{"formula": "monoclinic PON", "sg": "#9", "xc": "DFT-r2SCAN", "cell volume per atom [Å^3/atom]": 12.6}
{"formula": "orthorhombic Sr3Co2O5Cl2", "sg": "#44", "xc": "r2SCAN+U", "cell volume per atom [Å^3/atom]": 15.3, "expt.": "Sr3Co2O5Cl2 (I4/mmm): volume 15.06 Å³/atom (diffraction)"}
{"formula": "rhombohedral Sc3Cu8Ga", "sg": "#160", "xc": "DFT-r2SCAN", "cell volume per atom [Å^3/atom]": 14.2}
{"formula": "monoclinic K4AuICl2", "sg": "#10", "xc": "r2SCAN+rVV10", "cell volume per atom [Å^3/atom]": 34.6}
{"formula": "hexagonal RbKTe2", "sg": "#189", "xc": "r2SCAN+rVV10", "cell volume per atom [Å^3/atom]": 44.4}
{"formula": "triclinic SrMoF6", "sg": "#2", "xc": "r2SCAN+U", "cell volume per atom [Å^3/atom]": 13.1}
{"formula": "monoclinic Rb2Ce2US6", "sg": "#12", "xc": "r2SCAN+rVV10", "cell volume per atom [Å^3/atom]": 31.5}
{"formula": "TaNi9Ge2", "sg": "P4/mmm", "xc": "DFT-r2SCAN", "cell volume per atom [Å^3/atom]": 11.4}
{"formula": "triclinic Ca3LaCr2Ti2O12", "sg": "#1", "xc": "r2SCAN+U", "cell volume per atom [Å^3/atom]": 11.2}
{"formula": "orthorhombic CaNiSn4", "sg": "#63", "xc": "DFT-r2SCAN", "cell volume per atom [Å^3/atom]": 23.9}
{"formula": "rhombohedral VMoMnFeAl", "sg": "#160", "xc": "DFT-r2SCAN", "cell volume per atom [Å^3/atom]": 13.7}
{"formula": "monoclinic Na3IrF6", "sg": "#14", "xc": "DFT-r2SCAN", "cell volume per atom [Å^3/atom]": 12.7}
{"formula": "monoclinic C18H14N2", "sg": "#4", "xc": "r2SCAN+rVV10", "cell volume per atom [Å^3/atom]": 8.8}
{"formula": "Hf4InAsN2", "sg": "P-6m2", "xc": "DFT-r2SCAN", "cell volume per atom [Å^3/atom]": 16.0}
{"formula": "rhombohedral V2RuC", "sg": "#166", "xc": "DFT-r2SCAN", "cell volume per atom [Å^3/atom]": 11.3}
{"formula": "Y2ScPt4Ga3", "sg": "P-4m2", "xc": "DFT-r2SCAN", "cell volume per atom [Å^3/atom]": 18.9}
{"formula": "tetragonal Sr4SbAs", "sg": "#123", "xc": "r2SCAN+rVV10", "cell volume per atom [Å^3/atom]": 36.4}
{"formula": "orthorhombic Ca3MgAu6Ge4", "sg": "#44", "xc": "DFT-r2SCAN", "cell volume per atom [Å^3/atom]": 20.0}
{"formula": "monoclinic Mg3Au4Al2", "sg": "#12", "xc": "DFT-r2SCAN", "cell volume per atom [Å^3/atom]": 17.8}
{"formula": "tetragonal Pd9CuAu2", "sg": "#123", "xc": "DFT-r2SCAN", "cell volume per atom [Å^3/atom]": 15.1}
{"formula": "orthorhombic Eu3Ti2O5", "sg": "#71", "xc": "r2SCAN+U", "cell volume per atom [Å^3/atom]": 14.3}
{"formula": "orthorhombic Hf3Zn3Al", "sg": "#44", "xc": "DFT-r2SCAN", "cell volume per atom [Å^3/atom]": 17.6}
{"formula": "orthorhombic TlNCl", "sg": "#71", "xc": "r2SCAN+rVV10", "cell volume per atom [Å^3/atom]": 28.1}
{"formula": "Cs4AuI7", "sg": "C2/m", "xc": "r2SCAN+rVV10", "cell volume per atom [Å^3/atom]": 51.3}
{"formula": "La6AsP2Se3", "sg": "C2/m", "xc": "r2SCAN+rVV10", "cell volume per atom [Å^3/atom]": 28.2}
{"formula": "hexagonal NdCo4B", "sg": "#191", "xc": "DFT-r2SCAN", "cell volume per atom [Å^3/atom]": 12.8, "expt.": "volume 12.84 Å³/atom (diffraction)"}
{"formula": "tetragonal C2H10Cl2N2Pt", "sg": "#128", "xc": "r2SCAN+rVV10", "cell volume per atom [Å^3/atom]": 9.8, "expt.": "volume 10.24 Å³/atom (293 K, diffraction)"}
{"formula": "tetragonal Ba2MgAu4Sn3", "sg": "#115", "xc": "DFT-r2SCAN", "cell volume per atom [Å^3/atom]": 25.9}
{"formula": "triclinic MgNiP2O7", "sg": "#2", "xc": "r2SCAN+U", "cell volume per atom [Å^3/atom]": 10.9}
{"formula": "monoclinic Cu3NiF6", "sg": "#12", "xc": "r2SCAN+U", "cell volume per atom [Å^3/atom]": 13.4}
{"formula": "monoclinic La6NSe3S2", "sg": "#12", "xc": "r2SCAN+rVV10", "cell volume per atom [Å^3/atom]": 25.4}
{"formula": "CsCu2F5", "sg": "P21/c", "xc": "r2SCAN+U", "cell volume per atom [Å^3/atom]": 15.4, "expt.": "volume 15.53 Å³/atom (293 K, diffraction)"}